Calculated properties

| Crystal | Symmetry | Case | Theory | Remark | Result | experimental value |
|---|---|---|---|---|---|---|
| In2Al3P3As2 | R3m | - | PBEsol | - | incompressibility 72 GPa | - |
| Ru | Fm-3m | (110) surface, 5.4 Å film | PBEsol | - | density of electronic states g(E) within roughly 0.2 eV on either side of the Fermi level 1.439 states/eV per atom | - |
| Ba2RuNbO6 | P4/mmm, No. 123 | nitrogen on the oxygen site (next to 2 Nb), 16.7% N doping | r2SCAN | - | density of electronic states g(E) within roughly 0.4 eV on either side of the Fermi level 0.456 states/eV per atom | - |
| In3GaSe4 | Pm, No. 6 | - | PBE+D3(BJ) | - | volume 28.1 Å3/atom | - |
| Ti2SiGe | P2_1/m, No. 11 | tantalum on the titanium site (site 1 of 4), 1/16 substitution | r2SCAN | - | density of electronic states g(E) within roughly 0.4 eV on either side of the Fermi level 0.418 states/eV per atom | - |
| 3C-SiC | F-43m | (110) surface, 7.7 Å film, hydrogen-capped | PBEsol | - | ionization potential (IP) 5.10 eV | - |
| Ca2CuO3 | - | (001)-oriented film, approximately 12 Å thick, with Sr on the outermost Ca sites | PBE+D3(BJ) | doubtful | density of electronic states g(E) within roughly 0.2 eV on either side of the Fermi level 0.120 states/eV per atom | - |
| w-BN | - | neutral boron monovacancy, 48-atom host supercell, N-rich regime | PBE | - | ΔE_f 5.44 eV | - |
| Al3GaTe4 | I-42m, No. 121 | - | LDA | - | volume 25.4 Å3/atom | - |
| chalcopyrite CuGaTe2(110) slab | - | 4.2 Å thick | PBEsol | - | mean nearest-neighbour distance 2.525 Å; separation of the film's two opposite outermost atomic planes 2.871 Å; minimum distance between any two atoms 2.492 Å | - |
| Li3As | P6/mmm, No. 191 | - | PBEsol | - | calculated width of the largest electronic gap close to E_F 0.885 eV; calculated occupied-unoccupied gap 0.885 eV | - |
| YNbO4 | P2/c | (001) surface, 5.3 Å film | HSE06@PBE | - | EA 2.38 eV | - |
| rhombohedral graphite (C) | - | 2D slab, layer count 2 | LDA | doubtful | work function 4.58 eV | C (graphene): work function 4.5 eV (monolayer, pristine, undoped) |
| Sn3SiGe2 | Imm2, No. 44 | - | rSCAN | - | density of electronic states g(E) within roughly 0.4 eV on either side of the Fermi level 0.083 states/eV per atom | - |
| Co(110) slab | Fm-3m, No. 225 | 4.9 Å thick | PBE | doubtful | work function 4.54 eV | Co (fcc, Fm-3m): work function 5 eV |
| ZrGeO4(100) slab | I-4m2, No. 119 | 5.8 Å thick | PBE | - | mean nearest-neighbour distance 1.880 Å; separation of the film's two opposite outermost atomic planes 4.709 Å; minimum distance between any two atoms 1.771 Å | - |
| WMoO6 | Pmn2_1, No. 31 | 2D slab, 1-layer | r2SCAN+rVV10 | - | CBM effective mass 0.52 m₀ | - |
| MgZnGe2O6 | C2/c, No. 15 | - | PBEsol | - | mean Mg–neighbor distance (6 nearest neighbors) 2.086 Å; mean Zn–neighbor distance (6 nearest neighbors) 2.138 Å | - |
| thortveitite-type Y2Si2O7(110) slab | - | 16.1 Å thick | PET-OMat-S (machine-learned potential) | - | surface energy γ 0.93 J m-2 | - |
| Ga3SbS4 | I4/mmm | - | rSCAN | - | density of electronic states g(E) within roughly 0.4 eV on either side of the Fermi level 0.372 states/eV per atom | - |
| FeTeSe(100) slab | Pmn2_1, No. 31 | 9.4 Å thick | MS2 | doubtful | ionization potential (IP) 5.12 eV | - |
| NbW2MoSe8 | P-6m2, No. 187 | neutral molybdenum on the tungsten site, supercell of 36 atoms | optB88-vdW | - | density of electronic states g(E) within roughly 0.4 eV on either side of the Fermi level 0.242 states/eV per atom | - |
| NaSnP | P6_3mc, No. 186 | neutral phosphorus self-interstitial, supercell of 24 atoms | PBEsol | doubtful: the moment doesn't fit the electron count, so bands are partly filled on this k-mesh | calculated width of the largest electronic gap close to E_F 0.351 eV; calculated occupied-unoccupied gap 0.000 eV | undoped NaSnP (P63mc): optical gap 0.95 eV (from a Tauc plot for an indirect gap, at an unstated temperature, by diffuse reflectance) |
| Zn4SnGeSi2N8 | P1 | - | PBE+D3 | - | mixing enthalpy with respect to Pc Zn2GeSiN4 and Pc Zn2SnSiN4 1.124 meV atom⁻¹ | - |
| calcite CaCO3 | R-3c, No. 167 | aluminum on the carbon site, 25% Al doping | PW91 | - | total magnetic moment per cell 1.002 Bohr magnetons; highest spin moment of any atom 0.264 Bohr magnetons | - |
| TiNbO4 | I-4m2 | (100) surface, 3.9 Å film | r2SCAN | - | work function 3.84 eV | - |
| fcc Ir | Fm-3m, No. 225 | neutral lattice vacancy, supercell of 36 atoms | PBEsol | - | density of electronic states g(E) within roughly 0.4 eV on either side of the Fermi level 0.974 states/eV per atom | - |
| MnFePtNi5 | Immm, No. 71 | gold on the platinum site, 1/4 substitution | r2SCAN | - | density of electronic states g(E) within roughly 0.4 eV on either side of the Fermi level 0.536 states/eV per atom; DOS spin polarization near E_F -42.34 %; total magnetic moment per cell 42.32 Bohr magnetons; highest spin moment of any atom 3.599 Bohr magnetons | - |
| WGeSi(100) slab | I4mm, No. 107 | 4.9 Å thick | LDA | doubtful: it includes the strain energy of another functional's geometry | surface energy γ 2.45 J m-2 | - |
| CdZnTe2 | R3m | neutral Cd vacancy, 28-atom cell, from the pure elements | PBE | - | ΔE_f 2.32 eV | - |
| vacancy-ordered double perovskite Rb2SnBr6 | Fm-3m | - | PBE | doubtful: it includes the strain energy of another functional's geometry | E_f -1.31 eV/atom | - |
| SnSi2Ge3 | Cm, No. 8 | - | PBEsol | doubtful: the gap is so narrow that the bands may be crossed or inverted | calculated direct band gap 0.548 eV | - |